smithsonite (ZnCO3) (space group R-3c) by RPBE => average volume per atom 10 A^3/atom [experiment: volume 9.39 Å³/atom (diffraction)]
Na3In2CoO6 (space group C2/m) by MACE-MPA-0 (machine-learned potential) => average volume per atom 12 A^3/atom
Ti8CN3 (space group C222) by GFN1-xTB (tight binding) => average volume per atom 12 A^3/atom
In3PAs2 (space group Imm2) by PET-OMat-S (machine-learned potential) => average volume per atom 29 A^3/atom
TaNb2AsP2 (space group Cm) by PBEsol => average volume per atom 16 A^3/atom
zircon-type ScAsO4 (space group I41/amd) by PBE => average volume per atom 12 A^3/atom
CsTlIBr2 (space group P4/mmm) by MACE-MPA-0 (machine-learned potential) => average volume per atom 44 A^3/atom
YInF6 (space group C2) by PBEsol => average volume per atom 19 A^3/atom
NaCl-type ScBi by PET-OMat-S (machine-learned potential) => average volume per atom 28 A^3/atom
LaMn2Ir2As12 (space group C2/m) by PBEsol => average volume per atom 18 A^3/atom
CuGaSeTe (space group Cc) by PBEsol => average volume per atom 24 A^3/atom
MoSSe (space group P63mc) by PBE+D3(BJ) => average volume per atom 18 A^3/atom
Cs2CdPbBr6 (space group P4/mmm) by r²SCAN => average volume per atom 38 A^3/atom
Ca2MgCdSi4O12 (space group C2) by PET-OMat-S (machine-learned potential) => average volume per atom 12 A^3/atom
Al6As5P (space group Cm) by r²SCAN => average volume per atom 22 A^3/atom
AlGaSb2 (space group P-4m2) by PBE+D3(BJ) => average volume per atom 29 A^3/atom
Ga2Al2SiO8 (space group C2/m) by PBE => average volume per atom 10 A^3/atom
Li4Sc2BiSbS8 (space group P-1) by MACE-MPA-0 (machine-learned potential) => average volume per atom 20 A^3/atom
MnRhP4 (space group P2/m) by CHGNet 0.3.0 (machine-learned potential) => average volume per atom 14 A^3/atom
Rh2O3(II)-type In2O3 by PBE => average volume per atom 13 A^3/atom [experiment: In2O3 (R-3c): volume 12.61 Å³/atom (diffraction)]
B2 AlCo (space group Pm-3m) by PET-OMat-S (machine-learned potential) => average volume per atom 12 A^3/atom
Zr6CoAlGa (space group P-6) by PBEsol => average volume per atom 19 A^3/atom
NaLiTaNbO6 (space group C2) by BLYP => average volume per atom 14 A^3/atom
InGa3Se4 (space group Cm) by SevenNet-0+D3(BJ) (machine-learned potential) => average volume per atom 26 A^3/atom
MgZnSnO4 (space group Pmc21) by MACE-MPA-0 (machine-learned potential) => average volume per atom 12 A^3/atom
BAlAsSb (space group R3m) by MACE-MPA-0 (machine-learned potential) => average volume per atom 21 A^3/atom
hexagonal close-packed Al by PBE => average volume per atom 17 A^3/atom [experiment: Al (Fm-3m): volume 16.41 Å³/atom (diffraction)]
ZrPtSi2 (space group Pmma) by LDA => average volume per atom 16 A^3/atom
ferroelectric LiTaO3 by MACE-MPA-0 (machine-learned potential) => average volume per atom 11 A^3/atom [experiment: volume 10.56 Å³/atom (diffraction)]
Fe3CoPtNi (space group P3m1) by LDA => average volume per atom 11 A^3/atom
CoAg2Cu (space group Ama2) by SevenNet-l3i5 (machine-learned potential) => average volume per atom 15 A^3/atom
Sn5C4Ge (space group R3m) by PET-MAD-S 1.6 (machine-learned potential) => average volume per atom 18 A^3/atom